{"compound": "CsRbH₂Te₂", "space_group": "Pm", "method": "r2SCAN+SOC", "m_h* (harmonic average over directions) [m_e]": 0.728}
{"compound": "Ca₂Rh₂Mg", "space_group": "Immm", "method": "r2SCAN meta-GGA", "heat of formation [eV per atom]": -0.42}
{"compound": "TaOsFeZn", "space_group": "Imm2", "method": "PBEsol+DMFT", "largest local d moment surviving at long times in the paramagnet [μ_B]": 0.696, "largest instantaneous d-electron local moment [μ_B]": 1.846, "ratio of the quasiparticle effective mass to the band mass": 1.535}
{"compound": "Zr₂Se", "space_group": "P6₃/mmc", "method": "r2SCAN meta-GGA", "heat of formation [eV per atom]": -1.03}
{"compound": "Ag5Cu", "space_group": "P-3m1", "method": "DFT (PBEsol)", "remark": "without LO-TO splitting", "maximum zone-center phonon frequency (no LO-TO splitting) [cm⁻¹]": 211}
{"compound": "TlGaAl₃As₅", "space_group": "Imm2", "method": "r2SCAN meta-GGA", "D_calc [g cm⁻³]": 5.004, "average nearest-neighbor distance [Å]": 2.484, "lattice parameter along the a axis [Å]": 4.086, "cell length b [Å]": 4.087, "cell parameter along the c axis [Å]": 29.00, "mean bond length between the Tl site and its 4 nearest neighbours [Å]": 2.660}
{"compound": "AuCu4Pd", "space_group": "F-43m", "method": "r2SCAN meta-GGA", "remark": "without LO-TO splitting", "maximum zone-center phonon frequency (no LO-TO splitting) [cm⁻¹]": 356}
{"compound": "cuprous nitrate (CuNO₃)", "space_group": "R3̄c", "method": "HSE12s", "calculated band gap E_g [eV]": 1.83}
{"compound": "B₂PAs", "space_group": "I4̄2d", "system": "(100) biaxial strain, ε = -0.8%", "method": "PET-OMAD-S (machine-learned potential)", "average volume per atom [Å3/atom]": 12.4}
{"compound": "YPdAu4", "space_group": "R3m", "method": "WC", "DOS within ~0.2 eV of E_F [states/eV per atom]": 0.487}
{"compound": "CoAsO₄", "space_group": "C2/m", "system": "pressure: 4 GPa", "method": "HSE06+D3(BJ)", "lowest q = 0 optical phonon frequency ν_opt (minus sign if imaginary) [cm⁻¹]": 253.8}
{"compound": "Ba₂SSe", "space_group": "R3̄m", "system": "under uniaxial strain of -2.4% in the [0001] direction, other dimensions fixed", "method": "PET-OMAD-S+D3(BJ) (machine-learned potential)", "elastic strain energy [meV atom⁻¹]": 3.783, "uniaxial stress σ (positive in tension) [GPa]": -1.573}
{"compound": "Zn₄S₃Te", "space_group": "Amm2", "method": "Stillinger-Weber (force field)", "average volume per atom [Å3/atom]": 22.2}
{"compound": "Rh₂ZnGe", "space_group": "P4/mmm", "method": "HSE06 hybrid DFT", "remark": "without LO-TO splitting", "maximum zone-center phonon frequency (no LO-TO splitting) [cm⁻¹]": 239}
{"compound": "Sc₃MgGa₂", "space_group": "P4/mmm", "method": "HSE06 hybrid DFT", "bulk modulus K [GPa]": 70}
{"compound": "orthorhombic silicon(IV) sulfide", "space_group": "Ibam", "lab value": "volume = 24.96 Å³/atom (diffraction)", "method": "r2SCAN+D3(BJ)", "average volume per atom [Å3/atom]": 24.1}